DFT results

| Crystal | Space group | Case | measured | Functional | Remark | Result |
|---|---|---|---|---|---|---|
| Li2InGaSeTe3 | P1 | at 6 GPa | - | HSE06 | without LO-TO splitting | highest phonon wavenumber at q = 0 (without LO–TO splitting) 369 cm⁻¹ |
| wurtzite BeO | - | - | bulk modulus 210 GPa (bromellite) | PBEsol | - | compression modulus 217 GPa |
| LuHfSbO6 | P312 | on the lattice of LaHfSbO6 | - | HSE06+BSE | - | refractive index n at 589 nm with electron-hole interaction 2.099 |
| La-Au-Al compound LaAuAl | C2/m | - | - | vdW-DF2 | doubtful: it includes the strain energy of another functional's geometry | E_form -0.68 eV atom⁻¹ |
| cubic BaFeO3 | - | at 3 GPa | BaFeO3 (cubic perovskite, Pm-3m) at ambient pressure: saturation moment per atom 0.7 μB (powder, in a saturating field, magnetisation) | PBEsol | - | magnetization M 0.69 μ_B/atom |
| Hf2ZrSe4Te2 | P3m1 | - | - | rVV10 | - | E_form -1.12 eV atom⁻¹ |
| WMoSiGe3 | Amm2 | - | - | PET-OMAD-S (machine-learned potential) | - | lowest optical phonon frequency at Γ (imaginary shown as negative) 149.1 cm⁻¹ |
| strontium calcium zinc sulfide (SrCaZnS3) | C2/c | - | - | rev-vdW-DF2 | - | electron effective mass m* 0.27 m₀ |